DFT results

| Formula | Symmetry | Case | experimental value | Functional | Remark | Result |
|---|---|---|---|---|---|---|
| Hg3Zn2Se5 | Cm | +1% uniaxial strain along [100] | - | vdW-DF2 | - | energy relative to the unstrained cell 0.429 meV/atom; uniaxial stress, positive in tension 0.480 GPa |
| Hg4Sn4PNAs6 | P1 | - | - | HSE | doubtful: the k-points may have missed a band edge, or a crossing of bands | theoretical band gap 0.17 eV |
| Ru3PtPdNi7 | No. 69 | lattice parameters set to Fe3PtPdNi7 values | - | GGA-PBEsol | - | density of states within about 0.4 eV of the Fermi level 1.634 states/eV per atom |
| Fe3Co3Ni2 | No. 71 | - | - | GGA-PBEsol | - | bulk modulus 223 GPa |
| W2CrSe4Te2 | No. 156 | - | - | LDA | - | theoretical smallest direct gap 0.661 eV |
| B-Ta2O5 | - | -1% (100) biaxial strain | unstrained Ta2O5 (Pmmm): volume = 12.73 Å³/atom (diffraction) | CHGNet 0.3.0 (machine-learned potential) | - | volume 12.3 Å³/atom |
| V5CoSi2 | P-4m2 | +3.6% uniaxial strain along [110], other dimensions held | - | r²SCAN | - | density of states within about 0.2 eV of the Fermi level 0.752 states/eV per atom; uniaxial stress, positive in tension 12.33 GPa |
| FePd5Sb | P4/mmm | - | - | HSEsol | - | density of states within about 0.4 eV of the Fermi level 0.197 states/eV per atom; largest spin moment on one atom 3.936 μB |